compound & symmetry & functional & remark & result & experiment \\
\hline
HfPbLa$_2$O$_6$ & R$\bar{3}$ & SevenNet-l3i5 (machine-learned potential) & - & shear modulus (Hill average) 40.90 GPa; Young's modulus (Hill average) 107.2 GPa; elastic constant C11 183.5 GPa; elastic constant C12 100.1 GPa; elastic constant C13 46.51 GPa; elastic constant C33 127.8 GPa & - \\
BiNaO$_3$ & R3c & DFT-LDA & - & shear modulus (Hill average) 53.71 GPa; Young's modulus (Hill average) 137.2 GPa; elastic constant C11 181.9 GPa; elastic constant C12 68.84 GPa; elastic constant C13 71.96 GPa & - \\
ordered Hf$_{0.25}$Zr$_{0.5}$Ti$_{0.25}$Se$_2$ & P$\bar{4}$m2 & SevenNet-0 (machine-learned potential) & - & shear modulus (Hill average) 17.87 GPa; Young's modulus (Hill average) 50.52 GPa; elastic constant C11 120.9 GPa; elastic constant C12 101.2 GPa; elastic constant C13 73.68 GPa; elastic constant C33 141.1 GPa & - \\
MgGeN$_2$ & R3m & DFT (PBE) & - & shear modulus (Hill average) 68.76 GPa; Young's modulus (Hill average) 175.1 GPa; elastic constant C11 243.9 GPa; elastic constant C12 86.30 GPa; elastic constant C13 52.78 GPa; elastic constant C33 288.6 GPa & - \\
HfGeO4 & C2/m & DFT (PBEsol) & - & shear modulus (Hill average) 33.30 GPa; Young's modulus (Hill average) 93.02 GPa; Poisson's ratio (Hill average) 0.397; longitudinal speed of sound in a polycrystal 5.336 km/s; transverse speed of sound in a polycrystal 2.210 km/s & - \\
BiMn2ScO6 & R3 & CHGNet 0.3.0 (machine-learned potential) & - & shear modulus (Hill average) 36.56 GPa; Young's modulus (Hill average) 99.09 GPa; elastic constant C11 190.5 GPa; elastic constant C12 117.8 GPa; elastic constant C13 80.04 GPa; elastic constant C33 129.0 GPa & - \\
TiPbO$_2$Te & P4/mmm & DFT (PBE) & - & shear modulus (Hill average) 38.62 GPa; Young's modulus (Hill average) 101.0 GPa; elastic constant C11 193.3 GPa; elastic constant C12 140.9 GPa; elastic constant C13 16.04 GPa; elastic constant C33 125.6 GPa & - \\
InN & P6$_3$/mmc & GFN1-xTB (tight binding) & - & shear modulus (Hill average) 25.36 GPa; Young's modulus (Hill average) 70.24 GPa; energy relative to the wurtzite structure 363.6 meV/atom; Poisson's ratio (Hill average) 0.385 & - \\
ilmenite-type MgGeO$_3$ & - & PBE+D3(BJ) & - & shear modulus (Hill average) 94.67 GPa; Young's modulus (Hill average) 237.8 GPa; elastic constant C11 335.4 GPa; elastic constant C12 125.4 GPa; elastic constant C13 72.33 GPa & - \\
Th$_2$SbO$_2$I & P4mm & r2SCAN meta-GGA & doubtful: it relaxed to a cell whose proportions differ from the given one's by over 8% & shear modulus (Hill average) 27.30 GPa; Young's modulus (Hill average) 61.72 GPa; elastic constant C11 141.2 GPa; elastic constant C12 18.14 GPa; elastic constant C13 12.06 GPa & - \\
Ga4AsSb3 & P-43m & PET-MAD-S 1.6 (machine-learned potential) & - & shear modulus (Hill average) 31.70 GPa; Young's modulus (Hill average) 79.13 GPa; elastic constant C11 81.04 GPa; elastic constant C12 37.97 GPa; elastic constant C44 41.09 GPa & - \\
TaW5 & Cmmm & EAM (force field) & - & shear modulus (Hill average) 139.4 GPa; Young's modulus (Hill average) 359.9 GPa & - \\
Ta3Nb2C5 & C2/m & PET-OMat-S (machine-learned potential) & - & shear modulus (Hill average) 171.1 GPa; Young's modulus (Hill average) 432.2 GPa; Poisson's ratio (Hill average) 0.263; longitudinal speed of sound in a polycrystal 6.782 km/s; transverse speed of sound in a polycrystal 3.844 km/s; elastic Debye temperature 566.8 K & - \\
CrFe$_2$O$_4$ & Imma & MACE-MPA-0 (machine-learned potential) & - & shear modulus (Hill average) 52.66 GPa; Young's modulus (Hill average) 142.0 GPa; Poisson's ratio (Hill average) 0.348; longitudinal speed of sound in a polycrystal 6.918 km/s; transverse speed of sound in a polycrystal 3.337 km/s; elastic Debye temperature 495.9 K & - \\
Cd2ZnS2Se & P3m1 & PET-OMAD-S (machine-learned potential) & - & shear modulus (Hill average) 20.32 GPa; Young's modulus (Hill average) 54.78 GPa; elastic constant C11 88.46 GPa; elastic constant C12 43.67 GPa; elastic constant C13 42.03 GPa; elastic constant C33 109.1 GPa & - \\
ordered In$_{0.5}$Ga$_{0.5}$Se$_{0.5}$Te$_{0.5}$ & P$\bar{3}$m1 & PBE+D3(BJ) & - & shear modulus (Hill average) 15.72 GPa; Young's modulus (Hill average) 39.61 GPa; elastic constant C11 63.41 GPa; elastic constant C12 19.40 GPa; elastic constant C13 12.20 GPa; elastic constant C33 40.60 GPa & - \\
zincblende Si$_{0.5}$Ge$_{0.5}$ & - & PET-OMAD-S (machine-learned potential) & - & shear modulus (Hill average) 46.46 GPa; Young's modulus (Hill average) 116.0 GPa; energy relative to the Cm structure 1.42 meV/atom & - \\
α-Sn & - & GFN1-xTB (tight binding) & - & shear modulus (Hill average) 16.06 GPa; Young's modulus (Hill average) 44.16 GPa; elastic constant C11 74.84 GPa; elastic constant C12 50.67 GPa; elastic constant C44 19.44 GPa; Poisson's ratio (Hill average) 0.375 & C11 69 GPa (inelastic neutron scattering), C12 29.3 GPa (gray tin), C44 36.2 GPa (gray tin); Sn (I41/amd): Poisson's ratio 0.36; Sn (β (tetragonal), I41/amd): shear modulus 20.6 GPa; Sn (β, I41/amd): Young's modulus 50 GPa \\
ordered Hg$_{0.5}$Zn$_{0.5}$Se & P3m1 & SevenNet-l3i5 (machine-learned potential) & - & shear modulus (Hill average) 15.94 GPa; Young's modulus (Hill average) 43.09 GPa; elastic constant C11 67.75 GPa; elastic constant C12 38.43 GPa; elastic constant C13 33.49 GPa; elastic constant C33 90.25 GPa & - \\
ordered Ga$_{0.5}$Al$_{0.5}$N & P3m1 & DFT (PBEsol) & - & shear modulus (Hill average) 113.0 GPa; Young's modulus (Hill average) 284.3 GPa; elastic constant C11 363.2 GPa; elastic constant C12 132.7 GPa; elastic constant C13 97.60 GPa & - \\
Zn2SeTe & P3m1 & SevenNet-l3i5 (machine-learned potential) & - & shear modulus (Hill average) 19.97 GPa; Young's modulus (Hill average) 52.84 GPa; elastic constant C11 76.68 GPa; elastic constant C12 41.24 GPa; elastic constant C13 29.25 GPa; elastic constant C33 94.73 GPa & - \\
ordered CuIn$_{0.5}$Al$_{0.5}$O$_2$ & Imm2 & SevenNet-0+D3(BJ) (machine-learned potential) & - & shear modulus (Hill average) 43.45 GPa; Young's modulus (Hill average) 118.7 GPa; Poisson's ratio (Hill average) 0.366; longitudinal speed of sound in a polycrystal 5.967 km/s; transverse speed of sound in a polycrystal 2.742 km/s; elastic Debye temperature 402.2 K & - \\
CuAu-ordered In$_{0.5}$Ga$_{0.5}$P & P$\bar{4}$m2 & DFT (PBEsol) & - & shear modulus (Hill average) 40.44 GPa; Young's modulus (Hill average) 102.7 GPa; elastic constant C11 135.7 GPa; elastic constant C12 30.12 GPa; elastic constant C13 56.41 GPa & - \\
ordered Cs$_{0.5}$Rb$_{0.5}$Au & Fm$\bar{3}$m & DFT (PBE) & - & shear modulus (Hill average) 6.09 GPa; Young's modulus (Hill average) 15.42 GPa; elastic constant C11 20.06 GPa; elastic constant C12 6.51 GPa; elastic constant C44 5.67 GPa & - \\